DFT (PBEsol) predicts that Sn3C2Ge (space group #36) has a density of 6.526 g/cm³, a mean distance to the nearest neighbour of 2.263 Å, a lattice constant a of 3.491 Å, a lattice constant b of 22.82 Å, a lattice constant c of 5.785 Å and a mean distance from the Sn site to its first shell of neighbours of 2.177 Å.
DFT (PBE) gives ZrPtSi (space group F-43m) a density of 9.063 g/cm³, a mean distance to the nearest neighbour of 2.655 Å, a lattice constant a of 6.131 Å and a mean distance from the Zr site to its 4 nearest neighbours of 2.655 Å.
DFT-LDA predicts that Y6SiC2Pb (space group #123) has a density of 6.105 g/cm³, a mean distance to the nearest neighbour of 2.569 Å, a lattice constant a of 4.759 Å, a lattice constant c of 9.521 Å and a mean distance from the Si site to its 12 nearest neighbours of 3.321 Å.
DFT (PBE) predicts that cesium hexachloroplatinate (Cs2PtCl6) (space group #225) (uniaxially strained by -1.5% along [001]) has a density of 3.785 g/cm³, a mean distance to the nearest neighbour of 2.661 Å, a shortest distance from Pt to its first shell of neighbours of 2.353 Å, a longest distance from Pt to its first shell of neighbours of 2.353 Å and a mean transverse strain of 0.462 %. As measured, unstrained Cs2PtCl6 (Fm-3m) has a density of 4.197 g/cm³.
DFT (PBEsol) predicts that TaRuNiCo (space group Pmmm) has a density of 13.13 g/cm³, a mean distance to the nearest neighbour of 2.607 Å, a lattice constant a of 3.660 Å, a lattice constant b of 3.714 Å, a lattice constant c of 3.719 Å and a mean distance from the Ni site to its 12 nearest neighbours of 2.615 Å.
DFT (PBEsol) predicts that MgZn5S6 (space group #156) has a density of 3.819 g/cm³, a mean distance to the nearest neighbour of 2.325 Å, a lattice constant a of 3.813 Å, a lattice constant c of 18.77 Å and a mean distance from the Mg site to its 4 nearest neighbours of 2.402 Å.
DFT (PBEsol) predicts that AgBiV2O7 (space group C2) has a density of 5.378 g/cm³, a mean distance to the nearest neighbour of 1.809 Å, a lattice constant a of 7.287 Å, a lattice constant b of 9.107 Å, a lattice constant c of 5.038 Å and a β of the conventional cell of 101.4 °.
PBE+D3(BJ) gives SnVS2Se2 (space group P-3m1) a density of 5.163 g/cm³, a mean distance to the nearest neighbour of 2.536 Å, a lattice constant a of 3.535 Å, a lattice constant c of 11.64 Å and a mean distance from the V site to its 6 nearest neighbours of 2.522 Å.
DFT (PBE) predicts that Fe2Co3Pd3 (space group #47) has a density of 9.726 g/cm³, a mean distance to the nearest neighbour of 2.579 Å, a lattice constant a of 3.712 Å, a lattice constant b of 3.767 Å, a lattice constant c of 7.421 Å and a mean distance from the Pd site to its 12 nearest neighbours of 2.652 Å.
DFT (PBE) gives PbSi3 (space group #156) a density of 4.842 g/cm³, a mean distance to the nearest neighbour of 2.453 Å, a lattice constant a of 4.099 Å, a lattice constant c of 6.868 Å and a mean distance from the Pb site to its 4 nearest neighbours of 2.634 Å.
DFT (PBE) predicts that B2 AuZn (space group #221) ((001) plane strained biaxially by -1%) has a density of 13.43 g/cm³, a mean distance to the nearest neighbour of 2.762 Å, a shortest distance from Zn to its first shell of neighbours of 2.762 Å, a longest distance from Zn to its first shell of neighbours of 2.762 Å and a strain normal to the (001) plane of 2.041 %.
DFT (PBEsol) gives rhombohedral KO3I a density of 4.175 g/cm³, a mean distance to the nearest neighbour of 2.054 Å, a lattice constant a of 6.160 Å, a lattice constant c of 7.770 Å and a mean distance from the O site to its first shell of neighbours of 1.839 Å. When KO3I (P1) is measured, the density is 3.89 g/cm³ (298 K).
DFT (PBEsol) gives Al3InN4 (space group #139) a density of 5.484 g/cm³, a mean distance to the nearest neighbour of 2.046 Å, a lattice constant a of 4.265 Å, a lattice constant c of 8.383 Å and a mean distance from the Al site to its 6 nearest neighbours of 2.106 Å.
DFT (PBEsol) predicts that SrZrO3 (space group P4mm) has a density of 5.315 g/cm³, a mean distance to the nearest neighbour of 2.158 Å, a lattice constant a of 4.112 Å, a lattice constant c of 4.192 Å and a mean distance from the Zr site to its 6 nearest neighbours of 2.077 Å. Measurements on SrZrO3 (Pnma) find a density of 5.45 g/cm³.
DFT (PBE) gives AgCoAl2 (space group R3m) a density of 6.112 g/cm³, a mean distance to the nearest neighbour of 2.603 Å, a lattice constant a of 2.837 Å and a mean distance from the Co site to its 12 nearest neighbours of 2.715 Å.
PBE+D3(BJ) predicts that AlBNP (space group #187) has a density of 2.454 g/cm³, a mean distance to the nearest neighbour of 1.825 Å, a lattice constant a of 3.161 Å, a lattice constant c of 6.473 Å and a mean distance from the P site to its 3 nearest neighbours of 1.825 Å.
DFT (PBEsol) predicts that FeCoMnNi (space group #47) has a density of 9.147 g/cm³, a mean distance to the nearest neighbour of 2.442 Å, a lattice constant a of 3.453 Å, a lattice constant b of 3.455 Å, a lattice constant c of 3.476 Å and a mean distance from the Mn site to its 12 nearest neighbours of 2.447 Å.
DFT-LDA predicts that TiMo (space group #166) has a density of 7.824 g/cm³, a mean distance to the nearest neighbour of 2.625 Å, a lattice constant a of 2.982 Å, a lattice constant c of 11.89 Å and a shortest distance from Mo to another atom of 2.625 Å.
DFT-LDA predicts that CaTaNb2O6 (space group #38) has a density of 6.897 g/cm³, a mean distance to the nearest neighbour of 2.009 Å, a lattice constant a of 2.873 Å, a lattice constant b of 11.58 Å, a lattice constant c of 7.277 Å and a mean distance from the Ca site to its 10 nearest neighbours of 2.599 Å.
DFT (PBE) predicts that InB2Sb3 (space group Imm2) has a density of 6.044 g/cm³, a mean distance to the nearest neighbour of 2.384 Å, a lattice constant a of 3.940 Å, a lattice constant b of 12.04 Å, a lattice constant c of 5.811 Å and a mean distance from the B site to its 4 nearest neighbours of 2.332 Å.
DFT (PBEsol) predicts that Zn3S2Se (space group P31m) has a density of 4.633 g/cm³, a mean distance to the nearest neighbour of 2.337 Å, a lattice constant a of 6.665 Å, a lattice constant c of 6.320 Å and a mean distance from the Zn site to its 4 nearest neighbours of 2.362 Å.
DFT (PBEsol) gives chalcopyrite AgAlSe2 (space group I-42d) a density of 5.044 g/cm³, a mean distance to the nearest neighbour of 2.456 Å, a lattice constant a of 5.909 Å, a lattice constant c of 11.04 Å and a mean distance from the Se site to its 4 nearest neighbours of 2.508 Å. Experimentally, it has a density of 5.07 g/cm³ (chalcopyrite, X-ray) and a = 5.95, c = 10.71 Å (experiment).
DFT (PBE) predicts that Ti3AlN4 (space group #12) has a density of 5.034 g/cm³, a mean distance to the nearest neighbour of 2.064 Å, a lattice constant a of 9.902 Å, a lattice constant b of 2.957 Å, a lattice constant c of 5.179 Å and a β of the conventional cell of 99.61 °.
DFT (PBEsol) gives MgZnSe2 (space group R3m) a density of 4.238 g/cm³, a mean distance to the nearest neighbour of 2.474 Å, a lattice constant a of 4.085 Å, a lattice constant c of 20.14 Å and a mean distance from the Se site to its 4 nearest neighbours of 2.508 Å.